[LAK] Sc5PtSb3 (space group P63/mcm): DOS within ~0.4 eV of E_F = 0.803 states/eV per atom
[r2SCAN meta-GGA] LaCrGe3 (space group P63/mmc): magnetization M = 0.37 μB/atom [measured: saturation moment per atom = 0.25 μB (hexagonal)]